{"formula": "defect chalcopyrite In2CdTe4", "xc": "DFT (PBEsol)", "bulk modulus [GPa]": 26}
{"formula": "FeCo2", "sg": "C2/m", "case": "+0.75% uniaxial strain along [001]", "xc": "DFT (PBEsol)", "density of states within about 0.2 eV of the Fermi level [states/eV per atom]": 0.943, "spin polarisation near the Fermi level [%]": -51.41, "largest spin moment on one atom [μB]": 2.457, "energy relative to the unstrained cell [meV/atom]": 0.515, "uniaxial stress, positive in tension [GPa]": 1.905}
{"formula": "rutile GeO2", "sg": "P42/mnm", "xc": "DFT (PBEsol)", "mean electron effective mass [m_e]": 0.23}
{"formula": "MnCs2S2", "sg": "Ibam, no. 72", "case": "-1.5% strain applied along the [001] axis", "xc": "PET-OMat-S+D3(BJ) (machine-learned potential)", "volume [Å³/atom]": 32.1, "experiment": "unstrained MnCs2S2 (Ibam): volume = 33.54 Å³/atom (diffraction)"}